DFT results

1. CdAl₃SiN₅ (#4): hybrid DFT (HSE06) calculated electronic band gap 3.99 eV
2. SrNd₂Ga₂O₇ (#136): TASK (remark: 4f levels left out) calculated electronic band gap 5.46 eV
3. Co₂HfGe (#225): DFT (r2SCAN) calculated electronic band gap 0.00 eV
4. Li₈Zn₄Al₂VSbS₁₆ (#3): hybrid DFT (HSE06) calculated electronic band gap 2.27 eV
5. CsLi₂NdAs₂ (#164): vdW-DF-cx (remark: 4f levels left out) calculated electronic band gap 0.69 eV
6. WCrSi (#139): DFT (PBEsol) calculated electronic band gap 0.00 eV
7. Na₃Ga₃Te₂O₁₂ (#3): hybrid DFT (HSE06) calculated electronic band gap 4.32 eV
8. Sc2ZrN (P63/mmc): DFT (r2SCAN) calculated electronic band gap 0.00 eV
9. MnRhTe₄ (#14): DFT (r2SCAN) calculated electronic band gap 0.00 eV
10. Ca₃Cu₄Si₂ (#65): DFT (PBEsol) calculated electronic band gap 0.00 eV
11. Zn₃B₄O₉ (#35): hybrid DFT (HSE06) calculated electronic band gap 5.64 eV
12. ScSeBr (Pmmn): DD-r2SCANH with spin-orbit coupling calculated electronic band gap 2.74 eV
13. CoMnN₂ (#122): DFT (r2SCAN) calculated electronic band gap 0.00 eV
14. SrZn₂As₂ (#164): DFT (r2SCAN) calculated electronic band gap 0.70 eV
15. Pb₂ScHf₆N₆ (#164): DFT (r2SCAN) calculated electronic band gap 0.00 eV
16. OsC2O2I2 (P21/c): hybrid DFT (HSE06) calculated electronic band gap 3.26 eV
17. rhombohedral GeSe: G0W0 with spin-orbit coupling calculated electronic band gap 0.59 eV [experiment: GeSe (orthorhombic, Pnma): band gap 1.16 eV]
18. BiTeO₄ (#9): DD-RSH-CAM with spin-orbit coupling calculated electronic band gap 4.38 eV
19. Sr₃Ga₂SnGe₃O₁₄ (#150): G0W0 with spin-orbit coupling calculated electronic band gap 5.22 eV
20. Na₁₂Ag₃GaCl₁₆ (#229): hybrid DFT (HSE06) calculated electronic band gap 3.54 eV
21. LaY2ScNi4 (Pmm2): DFT (r2SCAN) calculated electronic band gap 0.00 eV
22. Hf3Ge (I-4): DFT (r2SCAN) calculated electronic band gap 0.00 eV [experiment: Hf3Ge (P42/n): band gap 0 eV (metallic, no gap)]
23. Ti₆Ga₂O (#225): DFT (r2SCAN) calculated electronic band gap 0.13 eV
24. Cs₃BiSe₃ (#198): an optimally tuned hybrid with spin-orbit coupling calculated electronic band gap 3.34 eV
25. rocksalt BaTe: PBE0 calculated electronic band gap 2.98 eV
26. SrCa₂Al₆C₆ (#164): evGW0 calculated electronic band gap 1.50 eV
27. Sr₄Ti₂GeO₁₀ (#139): hybrid DFT (HSE06) calculated electronic band gap 3.34 eV
28. BaSrLuSi₂O₂S₄F₃ (#115): DFT (r2SCAN) calculated electronic band gap 3.39 eV
29. CsThAgPo3 (P21/m): hybrid DFT (HSE06) calculated electronic band gap 1.18 eV
30. KBa₃(CN₂)(N₃)F₄ (#67): hybrid DFT (HSE06) calculated electronic band gap 4.31 eV
31. LaYSe₃ (#63): hybrid DFT (HSE06) calculated electronic band gap 1.18 eV
32. BeAl15Hf7O36(AsO4) (P1): r2SCAN0 calculated electronic band gap 6.55 eV